Crystal & Space group & Theory & Result & experimental value \\
\hline
monoclinic disodium octaborate & P2$_1$/c & PBE0 & lattice constant a 8.541 Å; lattice constant b 17.915 Å; lattice constant c 6.561 Å; cell angle β 94.51 degrees & - \\
cubic neodymium hexaboride & Pm-3m & revPBE+D3 & lattice constant a 4.097 Å & a = 4.125 Å (polycrystal) \\
hexagonal Mo$_3$O$_8$Zn$_2$ & P6$_3$mc & DFT-LDA & lattice constant a 5.701 Å; lattice constant c 9.770 Å & a = 5.759, c = 9.903 Å (diffraction) \\
monoclinic gold(III) chloride & P2$_1$/c & BEEF-vdW & lattice constant a 6.855 Å; lattice constant b 11.665 Å; lattice constant c 6.967 Å; cell angle β 115.21 degrees & a = 6.57, b = 11.04, c = 6.44 Å (X-ray cell quoted from Acta Cryst. 11, on the paper's own axes) \\